{"formula": "Ga3O4", "sg": "Fd-3m", "xc": "r2SCAN+rVV10", "mean density of states in a window of roughly ±0.4 eV centred on EF [states/eV per atom]": 0.202}
{"formula": "CuSmYO4", "sg": "I4mm", "xc": "MACE-MPA-0 (machine-learned potential)", "bulk elastic modulus [GPa]": 146}
{"formula": "ScGaAlInO6", "sg": "R3", "xc": "SevenNet-0 (machine-learned potential)", "atomic volume [Å3/atom]": 11.8}
{"formula": "AlCuAg2", "sg": "P2/m", "xc": "EAM (force field)", "remark": "doubtful", "atomic volume [Å3/atom]": 15.9}
{"formula": "europium monoxide", "sg": "R3m", "lab value": "EuO (Fm-3m): volume 17.01 Å³/atom (diffraction)", "xc": "GGA-PBEsol", "remark": "not the ground state", "atomic volume [Å3/atom]": 19.5}
{"formula": "Ti3SrBa2O9", "sg": "P4mm", "case": "-1.6% (001) biaxial strain", "xc": "rigid-ion Morse (force field)", "remark": "doubtful", "atomic volume [Å3/atom]": 12.4}
{"formula": "NaHZnSiO4", "sg": "P212121", "case": "+2.25% biaxial strain in the (100) plane", "xc": "PET-OMAD-S (machine-learned potential)", "energy relative to the unstrained structure [meV atom⁻¹]": 5.105, "average of the two in-plane principal stresses (tension taken as positive) [GPa]": 3.053}
{"formula": "Pb3SnS4", "sg": "P4/mmm", "case": "+2.4% biaxial strain in the (110) plane", "xc": "DFT-LDA", "atomic volume [Å3/atom]": 25.2}
{"formula": "HgSbNI2", "sg": "Amm2", "xc": "PBE0@PBE", "calculated Eg (direct) [eV]": 3.045}
{"formula": "La4LuSc3O12", "sg": "P-1", "case": "+2% uniaxial strain along [001], other dimensions held", "xc": "r²SCAN", "mean nearest-neighbor separation [Å]": 2.180, "shortest La–neighbor distance in the first coordination shell [Å]": 2.385, "maximum distance from La to its first-shell neighbors [Å]": 3.054}
{"formula": "Al3Pt2", "sg": "P-3m1", "case": "-1.6% (0001) biaxial strain", "xc": "MEAM (force field)", "lowest optical phonon frequency at Γ (imaginary shown as negative) [cm-1]": 136.8}
{"formula": "Ti3HfO8", "sg": "Cmmm", "case": "-1% (001) biaxial strain", "xc": "GGA-PBEsol", "calculated Eg (direct) [eV]": 2.080}
{"formula": "BiAuCl4", "sg": "C2/m", "xc": "PBE+D3(BJ)", "E_form [eV/atom]": -0.66}
{"formula": "SnZrSrPbO6", "sg": "P4/mmm", "xc": "GGA-PBEsol", "electron band mass [m_0]": 0.43}
{"formula": "ScGe2SbTe5", "sg": "P3m1", "case": "+1% uniaxial strain along [11-20]", "xc": "DFT-LDA", "hole effective mass mh* harmonically averaged over directions [m_0]": 0.117}
{"formula": "Co3Pt2PdO6", "sg": "C2/m", "case": "P = 8 GPa", "xc": "DFT-LDA", "mean density of states in a window of roughly ±0.4 eV centred on EF [states/eV per atom]": 0.292}
{"formula": "WTaO4", "sg": "Cmmm", "xc": "DFT-LDA", "E_form [eV/atom]": -2.76}
{"formula": "Sn4S2SeTe", "sg": "C2/m", "case": "+1% biaxial strain in the (100) plane", "xc": "optB88-vdW", "energy relative to the unstrained structure [meV atom⁻¹]": 1.187, "average of the two in-plane principal stresses (tension taken as positive) [GPa]": 0.701}
{"formula": "hcp magnesium", "case": "+2.25% uniaxial deformation along [11-20]", "xc": "GGA-PBEsol", "lowest optical phonon frequency at Γ (imaginary shown as negative) [cm-1]": 122.5}
{"formula": "SnSi2O6", "sg": "C222", "case": "using the Si2GeO6 cell parameters", "xc": "GGA-PBEsol", "electron band mass [m_0]": 0.63}
{"formula": "PtPdSe2S2", "case": "sheet, +1.5% uniaxial strain along a shortest lattice vector", "xc": "GGA-PBE", "remark": "doubtful", "electron affinity (EA) [eV]": 4.49}
{"formula": "Ti2CaSrO6", "sg": "I-42m", "xc": "optB88-vdW", "remark": "doubtful", "electron band mass [m_0]": 0.85}
{"formula": "Sb8Se3Te", "sg": "P3m1", "case": "-3.6% biaxial strain in the (0001) plane", "xc": "SCAN", "mean density of states in a window of roughly ±0.4 eV centred on EF [states/eV per atom]": 0.385}
{"formula": "SnTiPb2O6", "sg": "I4mm", "xc": "SevenNet-0 (machine-learned potential)", "atomic volume [Å3/atom]": 13.4}